Simulation summary

Task: estimate the r²SCAN+U+rVV10 result for Mn$_{4}$Cs$_{3}$Sb$_{2}$Cl$_{17}$ (P$\bar{3}$m1, trigonal) (remark: the magnetic order is undecided).
Answer: largest local moment 4.51 μ_B, magnetization 0.33 T and magnetic energy difference ΔE = E$_{other}$ − E$_{FM}$ (lowest-energy other order) 0.0 meV per magnetic atom

Q: What does G0W0 with spin-orbit coupling give for NaBiSe2 (R-3m)?
A: The calculated VBM–CBM gap is 1.29 eV.

Q: What does r²SCAN give for ZnCuTi$_{2}$ (Fm$\bar{3}$m, cubic)?
A: The formation energy is -0.14 eV/atom.

Task: estimate the GGA-PBE result for LuVO3 (Pnma).
Answer: D$_{calc}$ 8.22 g/cm³, energy above the lowest-energy combination of other phases 30 meV per atom, cohesive energy 6.65 eV/atom and electronic density of states at the Fermi level N(E$_{F}$) 0.60 per eV per atom

Q: What does GGA-PBE give for Heusler GaVRu$_{2}$?
A: The net spin moment is 0.00 μB/atom.

Task: estimate the r²SCAN+U result for VMnF$_{7}$ (C2/m, monoclinic) (remark: the magnetic order is undecided).
Answer: net spin moment 0.33 μB/atom

Task: estimate the GGA-PBE result for PdHg$_{2}$Rb$_{2}$Br$_{8}$ (C2/m, monoclinic).
Answer: mean atomic volume 36.5 Å^3/atom
When PdHg2Rb2Br8 (C2/m) is measured, the volume is 31.24 Å³/atom (diffraction).

Task: estimate the r²SCAN+rVV10 result for HfScCuS$_{4}$ (P3m1, trigonal).
Answer: net spin moment 0.00 μB/atom

Q: What does evGW0 give for Ca$_{3}$GeN$_{3}$ (R$\bar{3}$, rhombohedral)?
A: The calculated VBM–CBM gap is 1.63 eV.

Task: estimate the r²SCAN+rVV10 result for HfCu$_{3}$LiTe$_{4}$ (P$\bar{4}$3m, cubic).
Answer: D$_{calc}$ 6.43 g/cm³, energy above the lowest-energy combination of other phases 56 meV per atom and cohesive energy 3.93 eV/atom

Task: estimate the r²SCANh result for GaPbLiF$_{6}$ (P312, trigonal).
Answer: calculated VBM–CBM gap 6.39 eV

Q: What does rev-vdW-DF2 give for MgCl$_{2}$·H$_{2}$O (Pmn2$_{1}$, orthorhombic)?
A: The formation energy is -1.57 eV/atom.
In the lab, MgCl2(H2O)1 (Pnma) shows a formation enthalpy of -231.03 kcal/mol, or -1.6697 eV/atom (298 K).

Task: estimate the r²SCAN+rVV10 result for ScTh$_{2}$H$_{6}$ (Immm, orthorhombic).
Answer: D$_{calc}$ 7.85 g/cm³, energy above the lowest-energy combination of other phases 29 meV per atom, cohesive energy 4.07 eV/atom and electronic density of states at the Fermi level N(E$_{F}$) 0.18 per eV per atom

Q: What does r²SCAN+U give for VCrY$_{2}$O$_{8}$ (F222, orthorhombic) (remark: the magnetic order is undecided)?
A: The net spin moment is 0.08 μB/atom.

Q: What does r²SCAN+rVV10 give for SnAgSbSe$_{3}$ (P3m1, trigonal)?
A: The formation energy is -0.28 eV/atom.

Task: estimate the rev-vdW-DF2 result for PaTe$_{3}$ (Cmcm, orthorhombic).
Answer: mean atomic volume 29.1 Å^3/atom

Q: What does r²SCAN give for ScFe6Ge4 (R-3m)?
A: The largest local moment is 2.71 μ_B, the magnetization is 0.00 T, the magnitude of the spin polarisation P at the Fermi energy is 0.0 % and the magnetic energy difference ΔE = E$_{other}$ − E$_{FM}$ (lowest-energy other order) is -20 meV per magnetic atom.

Q: What does r²SCAN give for Co3RuS8 (R-3)?
A: The formation energy is -0.51 eV/atom.

Task: estimate the GGA-PBE result for CuSrSb (P6$_{3}$/mmc, hexagonal).
Answer: net spin moment 0.00 μB/atom

Task: estimate the HSE result for Nb$_{4}$O$_{9}$I$_{2}$ (Imm2, orthorhombic).
Answer: calculated VBM–CBM gap 1.91 eV

Task: estimate the HSE result for Sr$_{3}$As$_{4}$ (Fdd2, orthorhombic).
Answer: calculated minimum direct band gap 1.40 eV

Q: What does r²SCAN+rVV10 give for KNiPO$_{4}$·H$_{2}$O (Pmn2$_{1}$, orthorhombic)?
A: The net spin moment is 0.00 μB/atom.

Task: estimate the r²SCAN result for Al$_{8}$Ti$_{5}$ (C2/m, monoclinic).
Answer: calculated VBM–CBM gap 0.00 eV

Q: What does GGA-PBE give for vacancy-ordered double perovskite Rb2TeBr6 (Fm-3m)?
A: The net spin moment is 0.00 μB/atom.

Task: estimate the r²SCAN result for MnZn$_{4}$Se$_{5}$ (Cm, monoclinic).
Answer: net spin moment 0.00 μB/atom

Task: estimate the r²SCAN+U result for NiCuRbF$_{6}$ (F$\bar{4}$3m, cubic).
Answer: mean atomic volume 13.4 Å^3/atom

Q: What does r²SCAN give for Lu2TeO6 (P-31c)?
A: The D$_{calc}$ is 8.12 g/cm³, the energy above the lowest-energy combination of other phases is 94 meV per atom and the cohesive energy is 5.76 eV/atom.

Q: What does r²SCAN+rVV10 give for AlTlSBr$_{2}$ (Immm, orthorhombic)?
A: The formation energy is -1.10 eV/atom.

Q: What does r²SCAN give for Cu$_{2}$Y$_{3}$Li$_{15}$ (P4/mmm, tetragonal)?
A: The formation energy is -0.03 eV/atom.

Q: What does r²SCAN give for ScNi2Si3 (I4/mmm)?
A: The mean atomic volume is 14.0 Å^3/atom.

Q: What does GGA-PBE give for AlBe$_{2}$CuS$_{4}$ (I$\bar{4}$, tetragonal)?
A: The formation energy is -0.93 eV/atom.

Task: estimate the GGA-PBE result for CeS (Fm-3m).
Answer: modulus of rigidity 52 GPa and Young's modulus 130 GPa